Simulation summary

Within r2SCAN meta-GGA, HfNb2Ta2 in C2/m is found to have a N(E) within ~0.2 eV of E_F of 1.332 states/eV per atom.

Cd2MgS3 in P63mc was studied in vdW-DF-cx, where its computed energy band gap equals 1.7 eV.

Ge2InO7Sc in C2 (on the lattice of YScGe2O7) was studied in r2SCAN meta-GGA, where its static k value equals 12.

CuMgSi2Sr in I-4m2 (on the lattice of SrMgAuSi2) was studied in HISS+SOC, where its N(E) within ~0.2 eV of E_F equals 0.182 states/eV per atom.

Within DFT-LDA, BiCoSe in Pmn21 is found to have a formation enthalpy of -0.2 eV atom⁻¹.

OSc6 in P-31m (at 2 GPa) was studied in r2SCAN meta-GGA, where its N(E) within ~0.2 eV of E_F equals 1.400 states/eV per atom.

Within HSE06 hybrid DFT, B2InP2Sb in P3m1 (remark: doubtful) is found to have a computed energy band gap of 0.2 eV.

BiSe3Tl3 in R3m was studied in TPSSh, where its computed lowest direct band-gap energy E_dir equals 1.174 eV.

Within r2SCAN+SOC, GeSeSnTe in R3m (at 1 GPa) is found to have a volume of 27 Å³ per atom.

Within r2SCAN-L, Ag2C3CuN3S3 in Cm is found to have a computed energy band gap of 2.2 eV.

alpha-gallium oxide in R-3c was studied in DFT (PBEsol), where its volume equals 10 Å³ per atom. Experiment gives Ga2O3 (C2/m) a volume of 10.44 Å³/atom (273 K, diffraction).

Al2NbTa3V6 in R3m was studied in BEEF-vdW, where its formation enthalpy equals -0.1 eV atom⁻¹.

ClF2K in C2/m was studied in r2SCAN meta-GGA, where its shear modulus (VRH average) equals 5.23 GPa, its isotropic Young's modulus in the Voigt–Reuss–Hill (VRH) scheme equals 14.08 GPa, its Poisson's ratio (Voigt–Reuss–Hill average) equals 0.347, its aggregate compressional wave velocity V_P equals 3.179 km s⁻¹ and its speed of sound (shear waves, polycrystal) equals 1.539 km s⁻¹.

B3NP2 in Imm2 (+3.6% uniaxial strain along [001]) was studied in mBJ, where its computed energy band gap equals 1.6 eV.

Within r2SCAN meta-GGA, La3Bi6SbAs2 in C2/m (+1% biaxial strain in the (010) plane, other dimensions held) is found to have a lowest zone-center optical phonon frequency (negative if imaginary) of 16.27 cm-1.

Fe6In5Pb in Immm was studied in r2SCAN meta-GGA, where its volume equals 19 Å³ per atom.